Calculated properties

Task: estimate the vdW-DF-cx result for AlCl3 (space group R-3c).
Answer: ΔEf -1.84 eV per atom
When AlCl3 (C2/m) is measured, the formation enthalpy is -704.2 kJ/mol (298.15 K).

Q: What does RPBE give for Ga3P2Sb (space group I-4m2)?
A: The C33 is 97.15 GPa, the C44 is 46.87 GPa, the polycrystalline Poisson's ratio ν (Hill average) is 0.231, the empirically estimated Vickers hardness is 5.890 GPa, the longitudinal sound velocity vl (polycrystalline) is 5.022 km s⁻¹ and the shear sound speed (polycrystalline) is 2.970 km s⁻¹.

Task: estimate the PET-MAD-S 1.6 (machine-learned potential) result for GeSi5N8 (space group Pm) (-1.5% biaxial strain in the (001) plane).
Answer: average volume per atom 10.5 Å³/atom

Q: What does PBE give for a nanosheet of NbSn3S8?
A: The D(E) averaged from about 0.2 eV below to about 0.2 eV above EF is 0.363 states/eV per atom.

Task: estimate the MACE-MPA-0 (machine-learned potential) result for Fe2NF (space group R-3m).
Answer: average volume per atom 13.2 Å³/atom

Task: estimate the PBEsol result for rock-salt YSe (space group Fm-3m) (+2.4% biaxial strain in the (001) plane, other dimensions held).
Answer: minimum optical phonon frequency ω_min at the Γ point (imaginary modes negative) 183.4 cm^-1

Q: What does PBE give for InPb4Te5 (space group I4/mmm) (-1% [100] uniaxial strain)?
A: The calculated E_gap is 0.00 eV.

Q: What does PBEsol give for Zn2SeTe (space group P3m1)?
A: The ΔEf is -0.50 eV per atom.

Q: What does LDA give for NiPS3 (space group C2/m) (uniaxial ε_[100] = +1%, ε⊥ = 0)?
A: The net spin moment is 0.00 μ_B/atom.

Task: estimate the PBEsol result for hexagonal InN (under biaxial strain of -1.2% in the (0001) plane).
Answer: average volume per atom 15.2 Å³/atom
In experiments on unstrained InN (P63mc), the volume is 15.39 Å³/atom (diffraction).

Q: What does PBE+U give for Ni4Sn2As2O13 (space group Imm2)?
A: The average volume per atom is 11.3 Å³/atom.

Q: What does PBEsol give for KCs3BrICl2 (space group P4/mmm)?
A: The electron band mass is 0.40 m0.

Task: estimate the r²SCAN+D3(BJ)-ATM result for LaLuAl2O6 (space group P4/mmm).
Answer: ΔEf -3.55 eV per atom

Task: estimate the r2SCAN result for MgZn2S3 (space group Cm) (ordered Cm structure).
Answer: total energy with respect to the Imm2-ordered phase 3.144 meV/atom

Q: What does PBEsol give for Cd3Zn3S5Se (space group P3m1)?
A: The unit-cell parameter a is 3.977 angstrom, the c-axis lattice parameter is 19.68 angstrom, the crystallographic density Dx is 4.758 g cm⁻³, the mean nearest-neighbour distance is 2.381 angstrom, the shortest Zn nearest-neighbour distance is 2.305 angstrom and the maximum first-shell bond length around zinc is 2.441 angstrom.

Q: What does vdW-DF give for K2TaNbO6 (space group Fm-3m) (-2.4% biaxial strain parallel to (001), zero out-of-plane strain)?
A: The calculated E_gap is 1.85 eV.
In the lab, unstrained KTa0.5Nb0.5O3 (alloy) shows a band gap of 3.6 eV.

Task: estimate the LDA result for ZrTiGe2 (space group Amm2) (+2% biaxial strain parallel to (001), zero out-of-plane strain).
Answer: calculated E_gap 0.00 eV

Task: estimate the PBE0@PBE result for WMoO4 (space group Cm) (P = 1.5 GPa).
Answer: calculated E_gap 2.22 eV

Task: estimate the r2SCAN result for InBAl2N4 (space group P3m1).
Answer: electron band mass 0.31 m0

Q: What does SCAN give for FeCoZnSi (space group F-43m) (P = 9 GPa)?
A: The density of states at the Fermi level is 0.528 states/eV per atom, the Fermi velocity averaged over the Fermi surface is 3.852 10⁵ m/s, the spin polarisation near the Fermi level is -53.98 % and the largest local spin magnetic moment μ_spin is 2.650 μB.

Task: estimate the PBEsol result for Sr2AgGaO4 (space group P4/mmm).
Answer: calculated Eg (direct) 1.605 eV

Q: What does PBEsol give for AuAg7InSb (space group Pm)?
A: The ΔEf is 0.03 eV per atom.

Task: estimate the LDA result for fluorite-type Al2Cu (-3% biaxial strain parallel to (001), zero out-of-plane strain).
Answer: D(E) averaged from about 0.2 eV below to about 0.2 eV above EF 0.270 states/eV per atom, Fermi velocity averaged over the Fermi surface 11.31 10⁵ m/s, strain energy per atom 22.06 meV/atom and average in-plane stress (σxx + σyy)/2 (tensile > 0) -8.401 GPa

Task: estimate the PBEsol result for WRu3N4 (space group P-3m1).
Answer: D(E) averaged from about 0.2 eV below to about 0.2 eV above EF 0.982 states/eV per atom